DFT results

Compound  Symmetry  System  lab value  Functional  Remark  Result
(100)-oriented tetragonal LaNi$_2$P$_2$ surface  I4/mmm, no. 139  d$_{slab}$ = 4.0 Å  -  PET-OMat-S (machine-learned potential)  -  E$_{surf}$ 1.2 J/m^2
tetragonal GaBSb$_2$  P$\bar{4}$m2, no. 115  neutral point defect Ga$_{B}$, 64-atom supercell  -  PBE  -  mean outward relaxation of the nearest neighbours around the defect 0.286 Å; largest displacement of a host atom 0.287 Å
Ga2SeS  -  sheet  -  PBE  doubtful: the cell and its end members may not have kept one structure  E$_{mix}$ (reference: GaSe and GaS sheets of the same type) 2.478 meV/atom
monoclinic hafnium titanate (HfTiO$_4$)  C2/m, no. 12  (001)-oriented surface, d$_{slab}$ = 14.5 Å  -  PBEsol  -  conduction band minimum below the vacuum level 3.9 eV
barium monotelluride (BaTe)  -  film, in (110) orientation,, approximately 10 Å thick, with Pb on the outermost Ba sites  -  PBEsol  -  conduction band minimum below the vacuum level 4.5 eV
MoAl5  P6322  Ga substituting for Al (site 2 of 3), 1 in 30  -  PBEsol  -  substitution energy E$_{sub}$ 0.3 eV
monoclinic Be$_2$Zn$_6$S$_6$TeSe  Pm, no. 6  -  -  PBEsol  -  reciprocal of the direction-averaged inverse hole effective mass 0.332 m0; energy relative to the composition-weighted average of BeZn$_3$S$_3$Se and BeZn$_3$S$_3$Te in their R3m forms 2.403 meV/atom
rhombohedral Zn$_2$STe  R3m, no. 160  point defect Cl$_{S}$, 1 out of 7  -  PBE  -  unit cell dimension a 4.184 Å; lattice constant c 20.09 Å; average distance from the impurity site to the 4 nearest atoms 2.785 Å; ΔV/V (per-atom volumes) 3.226 %
rhombohedral MgCdSn$_2$O$_6$  R3, no. 146  point defect In$_{Sn}$ (site 1 of 2), 1 out of 8  -  PBE  -  calculated largest E$_g$ near the Fermi energy 1.576 eV; calculated HOMO-LUMO gap 0.000 eV
monoclinic Ta$_3$NbO$_{10}$  Cm, no. 8  -  -  PBEsol  -  average volume per atom 14 A^3/atom
PtSTe  -  sheet  -  HSE06@PBE  -  calculated energy band gap 1.4 eV
(100)-oriented monoclinic Si$_3$C$_2$Ge surface  C2, no. 5  d$_{slab}$ = 15.2 Å  -  PW91  -  conduction band minimum below the vacuum level 4.7 eV
cubic Ti$_2$VPt  Fm$\bar{3}$m, no. 225  neutral point defect Va$_{Pt}$, pure-element reservoirs, 32-atom supercell  -  r²SCAN  -  defect formation energy 4.0 eV
tantalum(IV) selenide (TaSe$_2$)  -  point defect P$_{Se}$ in a sheet, 1 out of 24  -  r²SCAN  -  work function Φ 5.6 eV
MgCuAl2  Cmcm  (001) surface, 14.2 Å film  -  PBE+D3(BJ)  doubtful: it includes the strain energy of another functional's geometry  E$_{surf}$ 1.8 J/m^2
IrCuAl2  Cmme  neutral Al vacancy (12-fold site), 32-atom cell, from the pure elements  -  PBE  -  defect formation energy 2.1 eV
novgorodovaite (CaCH$_2$O$_3$Cl)  -  point defect Sc$_{Ca}$, 1 out of 4  -  vdW-DF-cx  doubtful: it includes the strain energy of another functional's geometry  substitution energy E$_{sub}$ 0.8 eV
C15 CsBi$_2$  -  neutral point defect Va$_{Cs}$, 24-atom supercell  -  r2SCAN+D3(BJ)  doubtful  electronic DOS in a window of about ±0.4 eV centered on the Fermi energy 0.361 states/eV per atom
fcc cobalt metal  -  neutral point defect Va$_{Co}$, pure-element reservoirs, 27-atom supercell  Co (fcc, Fm-3m): vacancy formation energy 1.25 eV (polycrystal, 833 to 1333 K, inferred from quenched-in internal friction, attribution to single vacancies uncertain, quenching)  SevenNet-0 (machine-learned potential)  -  defect formation energy 0.9 eV
tetragonal caesium lead iodide  -  -  CsPbI3 (Pnma): volume 44.51 Å³/atom (295 K, diffraction)  PET-MAD-S 1.6 (machine-learned potential)  -  average volume per atom 49 A^3/atom
cubic scandium (Sc)  Fm$\bar{3}$m, no. 225  point defect Hf$_{Sc}$, 1 out of 27  -  PET-MAD-S 1.6 (machine-learned potential)  -  substitution energy E$_{sub}$ 0.2 eV
orthorhombic rubidium aluminate (RbAlO$_2$)  Pna2$_1$, no. 33  (010)-oriented surface, d$_{slab}$ = 11.9 Å  -  PBEsol  doubtful: it includes the strain energy of another functional's geometry  E$_{surf}$ 1.1 J/m^2
trigonal Bi$_4$Sb$_2$Te$_5$Se  P3m1, no. 156  neutral point defect Sb$_{Bi}$ (site 3 of 4), pure-element reservoirs, 36-atom supercell  -  PBE+D4  doubtful: it includes the strain energy of another functional's geometry  defect formation energy 0.3 eV
cubic K$_2$MgZnF$_6$  Fm$\bar{3}$m, no. 225  -  -  PET-MAD-S 1.6 (machine-learned potential)  -  aggregate shear-wave velocity V$_S$ 3.538 km s⁻¹; Θ$_D$ (elastic) 499.7 K